Q: What does LDA give for Ca3Zr2Nb2N8 (C2)?
A: The magnetization M is 0.00 μB per atom.

Q: What does r2SCAN give for Pd₁₃Mg₃Sb₂ (#123)?
A: The formation energy from the elements is -0.49 eV atom⁻¹.

Q: What does r2SCAN give for Ag₃PSe₄ (#31)?
A: The density is 5.71 g/cm³, the energy relative to the most stable decomposition products is 2 meV/atom and the cohesive energy Ec is 2.92 eV atom⁻¹.

Task: estimate the VASP (PBEsol with hybrid band edges) result for BP containing 10^18.6 Be atoms/cm³, grown at 1100 °C and anion richness 0.4 (0 = anion-poor, 1 = anion-rich).
Answer: decimal logarithm of the hole number density per cubic centimetre 18.32, log10 of the compensating charge concentration in cm⁻³ 13.51 and thermodynamic supersaturation -0.226 eV

Q: What does r2SCAN give for bismuth orthoarsenate (#141)?
A: The density is 6.76 g/cm³, the energy relative to the most stable decomposition products is 17 meV/atom and the cohesive energy Ec is 4.17 eV atom⁻¹.
As measured, BiAsO4 (monoclinic, P21/c) has a density of 7.14 g/cm³ (298 K).

Q: What does r2SCAN give for Mg2CuIn (Fm-3m)?
A: The magnetization M is 0.00 μB per atom.

Task: estimate the HSE06 multiphonon and radiative capture in SRH statistics result for the 20 nm Ga₁₇In₁₉N₃₆ film with Ba–O defect complexes.
Answer: log10(τ_SRH) -9.16 s

Q: What does VASP (PBEsol) give for diamond (C), doped with 10^19 cm⁻³ B and 10^18.5 cm⁻³ P, grown at 1300 °C?
A: The decimal logarithm of the hole number density per cubic centimetre is 16.85, the acceptor binding energy is 0.253 eV and the thermodynamic supersaturation is 2.28 eV.

Q: What does r2SCAN give for the AuTh₂(101) surface (#140)?
A: The specific surface energy is 1.21 J/m².

Task: estimate the r2SCAN+U result for a neutral O vacancy (V_O) in MnAg₂TeO₆ (#163).
Answer: net moment change per monovacancy (ΔM_vac) 0.00 μB

Q: What does r2SCAN give for Ga4As (P-3m1)?
A: The magnetization M is 0.00 μB per atom.

Q: What does RPBE give for AlPO4 (Cmcm) (compare: structure)?
A: The Eg (RPBE) is 4.88 eV.
Experimentally, AlPO4 (phase not stated) has an optical gap of 8.1 eV.

Q: What does r2SCAN+rVV10 give for AlIn₂TeI₃ (#4)?
A: The average volume per atom is 38.5 A^3/atom.

Task: estimate the r2SCAN result for CuBaC (#12).
Answer: density 4.98 g/cm³, cohesive energy Ec 4.50 eV atom⁻¹ and D(EF) 0.54 per eV per atom

Task: estimate the r2SCAN result for DySiTe₃ (#162).
Answer: average volume per atom 33.5 A^3/atom

Q: What does r2SCAN+rVV10 give for PtTe2 (P-3m1)?
A: The average volume per atom is 25.0 A^3/atom.
Experiment gives PtTe2 (P-3m1) a volume of 24.43 Å³/atom (diffraction).

Task: estimate the a learned potential, which relaxed it where DFT didn't result for InLaGe (#129).
Answer: volume after relaxation with a machine-learning potential only 25.72 A^3/atom, formation energy E_f from a purely MLIP-based relaxation -0.556 eV atom⁻¹ and MLIP E_hull (MLIP-relaxed structure) 180 meV/atom

Task: estimate the HSE06 result for ZnHTe (#156).
Answer: calculated VBM–CBM gap 2.11 eV

Q: What does r2SCAN+rVV10 give for the niobium dioxide bromide(001) surface (#11)?
A: The ionization potential (semilocal DFT) is 7.42 eV and the electron affinity Eea calculated with a semilocal XC functional is 5.42 eV.

Task: estimate the PBE result for the (211) surface of ThPt (Pm-3m).
Answer: specific surface energy 0.83 J/m²

Q: What does r2SCAN give for the ScCaGe(001) surface (#139)?
A: The specific surface energy is 0.56 J/m².

Q: What does r2SCAN+rVV10 give for Mg₆Li₆Ge₄Se₁₃ (#217)?
A: The average volume per atom is 24.6 A^3/atom.

Task: estimate the HSE06+D3 result for BiSbBr₆ (#146).
Answer: calculated direct band gap 3.13 eV and density 5.05 g/cm³

Q: What does HSE06 give for CuLiBr₂ (#141)?
A: The calculated direct band gap is 4.25 eV.

Q: What does our DFT code (PBEsol) give for GaAs: GaAs with 3 As removed, in charge state −1, structure e7af58?
A: The energy change from the start is -0.52 eV.

Task: estimate the VASP (PBEsol) result for aluminum-doped 4H-SiC with a doping concentration of 10^20.5 cm⁻³, grown at 2200 °C and anion share 1 (remark: in holes, at the solubility limit).
Answer: base-10 logarithm of the doping limit per cm³ 20.70

Task: estimate the PBEsol result for Al₄Ba (#139) (compare: mixture).
Answer: V0 (PBEsol) 22.93 A^3/atom and formation energy calculated with the PBEsol functional -0.247 eV atom⁻¹
In the lab, it shows a formation enthalpy of -28 kcal/mol (298 K).

Q: What does r2SCAN give for Li2Ni2O3 (R-3m)?
A: The formation energy from the elements is -1.51 eV atom⁻¹.

Task: estimate the r2SCAN+rVV10 result for InBaGeH (#186).
Answer: calculated direct band gap 0.66 eV

Task: estimate the VASP (PBEsol with hybrid band edges) result for GaAs doped to 10^20.3 cm⁻³ with zinc, grown at 950 °C in 10^−1 bar of hydrogen with the anion chemical potential a fraction 0.6 of the way from the anion-poor to the anion-rich limit, and subsequently annealed at 475 °C.
Answer: decimal logarithm of the hole number density per cubic centimetre 20.18, log10 of the compensating charge concentration in cm⁻³ 19.33 and thermodynamic supersaturation -0.0144 eV

Task: estimate the r2SCAN+rVV10 result for Tc₃Hf₄Li₂ (#139).
Answer: density 10.22 g/cm³, energy relative to the most stable decomposition products 68 meV/atom, cohesive energy Ec 5.83 eV atom⁻¹ and D(EF) 0.53 per eV per atom

Task: estimate the r2SCAN+rVV10 result for Ba2CeAg2S5 (C2/m).
Answer: calculated VBM–CBM gap 0.46 eV